First-principles data

TM predicts that L10 CoPt (P4/mmm) (-2% uniaxial strain along [001]) has a net magnetization of 1.1 μB per atom. Experiment gives unstrained CoPt (P4/mmm) a net moment of 1.2 μB/atom.
OFR2 gives lead silver oxide (PbAgO2) (P4/mmm, no. 123) a mean density of states in a window of roughly ±0.2 eV centred on EF of 0.238 states/eV per atom and a mean Fermi velocity ⟨vF⟩ of 6.440 10⁵ m/s.
HSE06 predicts that Mg3Pt6CoNi2 (C2/m) has a volume per atom of 15 Å3/atom.
PET-MAD-S 1.6 (machine-learned potential) predicts that zirconium aluminum phosphide (Zr6Al2P) (P-62m, no. 189) has a bulk elastic modulus of 101 GPa.
PBEsol gives Ir2RhZn intermetallic (Pmm2, no. 25) a volume per atom of 14 Å3/atom.
r2SCAN gives TaTiZnGa (I-4m2) (on the lattice of ZrTiZnGa) an average nearest-neighbor distance of 2.849 Å and a mean bond length between the Ta site and its 12 nearest neighbours of 2.884 Å.
r2SCAN predicts that Tl2HSI (P4mm, no. 99) has a calculated E_gap of 1.7 eV.
SevenNet-0 (machine-learned potential) gives K2MgCl2I2 (I4/mmm, no. 139) a ΔHf of -1.7 eV/atom.
PBEsol gives Ti2TaC3 (P-3m1) a ρ_calc of 8.426 g cm⁻³, an average nearest-neighbor distance of 2.168 Å, a lattice parameter a of 3.079 Å, a unit cell dimension c of 7.506 Å and a mean bond length between the Ti site and its 6 nearest neighbours of 2.165 Å.
vdW-DF3-opt1 gives BaNi2P2 (I4/mmm) (+3.6% biaxial strain in the (001) plane) a volume per atom of 18 Å3/atom.
evGW0@PBEsol gives TlInCd2F4Cl2 (I4mm, no. 107) (pressurized to 2 GPa) a calculated minimum direct band gap of 4.449 eV.
PET-OMat-S (machine-learned potential) predicts that HfTiSi (P4/nmm) (remark: without LO-TO splitting) has a maximum zone-center phonon frequency (no LO-TO splitting) of 340 cm^-1.
mBJ predicts that sodium silver phosphide (Na2AgP) (Cmcm, no. 63) has a me* of 0.39 m₀.
LDA predicts that aluminum gallium telluride (AlGaTe2) (Cm, no. 8) has a volume per atom of 30 Å3/atom.
HSE06 gives Ta4Al intermetallic (I4/m, no. 87) a calculated E_gap of 0.0 eV.
r2SCAN predicts that Y4MgZn intermetallic (P4/mmm, no. 123) (remark: without LO-TO splitting) has a maximum zone-center phonon frequency (no LO-TO splitting) of 224 cm^-1.
PET-OMat-S (machine-learned potential) gives Ni2CuSn (I-4m2) a volume per atom of 13 Å3/atom. Experiment gives Ni2CuSn (Fm-3m) a volume of 13.05 Å³/atom (diffraction).
MACE-MPA-0 (machine-learned potential) gives PdAg4Sn intermetallic (C2/m, no. 12) a shear modulus (VRH average) of 22.05 GPa, a Young's modulus (Voigt–Reuss–Hill average) of 60.66 GPa, a Voigt-Reuss-Hill Poisson ratio ν_VRH of 0.375, a polycrystalline P-wave velocity of 3.333 km/s, a transverse elastic wave velocity in the polycrystal of 1.489 km/s and a Debye temperature derived from elastic moduli of 189.9 K.
HSEsol+SOC gives potassium zirconium oxide (KZrO3) (C2/m, no. 12) (remark: doubtful) a directional harmonic mean hole mass ⟨1/mh*⟩⁻¹ of 2.573 m₀.
PBEsol+SOC gives FeMnNi intermetallic (I4mm, no. 107) (remark: doubtful) a mean density of states in a window of roughly ±0.2 eV centred on EF of 1.222 states/eV per atom, a maximum atom-resolved spin moment of 1.699 Bohr magnetons and a largest absolute orbital contribution to an atom's magnetic moment of 0.043 Bohr magnetons.
PBEsol predicts that NiSiP (F-43m, no. 216) has a volume per atom of 14 Å3/atom.
PBEsol gives Ge3Si6C (Cm, no. 8) (+3% [001] uniaxial strain) a volume per atom of 19 Å3/atom.
MACE-MPA-0 (machine-learned potential) gives PdCu4Sb (F-43m) (at 12 GPa) a volume per atom of 13 Å3/atom.
SCAN gives zinc blende CdS (ε_biax = +3% in the (111) plane, all other strains zero) a calculated minimum direct band gap of 1.216 eV. In experiments on unstrained CdS (sphalerite, F-43m), the band gap is 2.42 eV (298 K).